Calculated properties

Calculations on diindium pentatelluride (I4/m) with SCAN yield an enthalpy of formation of -0.3 eV atom⁻¹. In the lab, In2Te5 (phase not stated) shows a formation enthalpy of -175.3 kJ/mol (298.15 K). With WC, we obtain for a 2D slab of copper nickel iodide (CuNi₂I₆) (C2/m) (2 layers thick) (remark: not the ground state) a net magnetization of 0.4 μB per atom. Calculations on Si-site As in Ti₃C₂Si MAX phase (1 out of 8) with DFT-PBEsol yield an electronic DOS in a window of about ±0.4 eV centered on the Fermi energy of 0.311 states/eV per atom. With rev-vdW-DF2, we obtain for BiAgPCl (R3m) a hole eff. mass (directional harmonic avg.) of 0.480 m_0. Calculations on Cd3HgTe4 (P-43m) with DFT-r2SCAN yield a Debye temperature ΘD from the average sound velocity of 153.7 K. Calculations on hafnium(III) nitride (P6₃/mmc) with rVV10 yield a calculated E_gap of 0.0 eV. Experimentally, HfN (Fm-3m) has a band gap of 0 eV (a metal, no gap). With PBE+rVV10L, we obtain for B₂CTe (P3m1) an electronic DOS in a window of about ±0.2 eV centered on the Fermi energy of 0.225 states/eV per atom and an average Fermi velocity of 6.139 10⁵ m/s. With DFT-PBEsol, we obtain for the (100) face of ruthenium nickel silicide (RuNiSi₄) (C2/m) (18.6-Å-thick slab) an electronic DOS in a window of about ±0.2 eV centered on the Fermi energy of 0.311 states/eV per atom.